DFT results

Mo<sub>2</sub>RuCuAl<sub>8</sub> (space group Pmm2, orthorhombic) | PBEsol | D(E) averaged from about 0.4 eV below to about 0.4 eV above E<sub>F</sub> 0.470 states/eV per atom
cubic perovskite SrFeO<sub>3</sub> (space group Pm-3m, cubic), AFM stacking of FM (111) layers | PW91 | D(E) averaged from about 0.4 eV below to about 0.4 eV above E<sub>F</sub> 0.319 states/eV per atom | maximum local spin moment 2.789 Bohr magnetons; vs expt.: SrFeO3 (cubic perovskite, Pm-3m): ordered moment = 2.96 μB (single crystal, for Fe, 2 K, single-crystal neutron diffraction)
Hf<sub>2</sub>ZrVSe<sub>8</sub> (space group P-3m1, trigonal) | RPBE | D(E) averaged from about 0.4 eV below to about 0.4 eV above E<sub>F</sub> 0.320 states/eV per atom | spin polarization near the Fermi level 61.65 % | maximum local spin moment 1.627 Bohr magnetons
ZrGe<sub>2</sub>WO<sub>8</sub> (space group Cmm2, orthorhombic) | PBEsol | D(E) averaged from about 0.4 eV below to about 0.4 eV above E<sub>F</sub> 0.236 states/eV per atom
Ta<sub>3</sub>VS<sub>10</sub> (space group Pm, monoclinic) | r2SCAN | D(E) averaged from about 0.4 eV below to about 0.4 eV above E<sub>F</sub> 0.341 states/eV per atom
Al<sub>3</sub>Ga<sub>3</sub>N<sub>4</sub>As<sub>2</sub> (space group Amm2, orthorhombic), at a pressure of 10 GPa | r2SCAN | D(E) averaged from about 0.4 eV below to about 0.4 eV above E<sub>F</sub> 0.196 states/eV per atom
LaIr<sub>3</sub> (space group R-3m, rhombohedral), uniaxial [1-100] strain of +3% | PBEsol (remark: doubtful: the cells may differ in a second way, such as a distortion that only some of them made, so their differences needn't come from the stated change) | D(E) averaged from about 0.4 eV below to about 0.4 eV above E<sub>F</sub> 0.899 states/eV per atom | strain-induced change in total energy 6.318 meV atom⁻¹ | uniaxial stress σ (positive in tension) 5.151 GPa
TaReS<sub>3</sub>Se (space group P3m1, trigonal) | LDA | D(E) averaged from about 0.4 eV below to about 0.4 eV above E<sub>F</sub> 0.648 states/eV per atom | maximum local spin moment 0.000 Bohr magnetons
In<sub>5</sub>GaBi<sub>6</sub> (space group P-4m2, tetragonal) | PBE+D3(BJ) (remark: doubtful) | D(E) averaged from about 0.4 eV below to about 0.4 eV above E<sub>F</sub> 0.278 states/eV per atom
Zr<sub>5</sub>CrN<sub>6</sub> (space group Pmmm, orthorhombic), lattice fixed to that of Zr<sub>5</sub>TiN<sub>6</sub> | optB88-vdW | D(E) averaged from about 0.4 eV below to about 0.4 eV above E<sub>F</sub> 0.343 states/eV per atom | spin polarization near the Fermi level 2.28 % | maximum local spin moment 2.525 Bohr magnetons
MnPd2 (space group Pnma), +2% biaxial strain in the (001) plane | r2SCAN | D(E) averaged from about 0.4 eV below to about 0.4 eV above E<sub>F</sub> 0.356 states/eV per atom | maximum local spin moment 4.105 Bohr magnetons; vs expt.: unstrained MnPd2 (orthorhombic, Pnma): ordered moment = 4 μB (powder, for Mn, sample with 32 at% Mn, neutron diffraction)
monoclinic Nb6C5 (space group C2/m) | PBEsol | D(E) averaged from about 0.4 eV below to about 0.4 eV above E<sub>F</sub> 0.349 states/eV per atom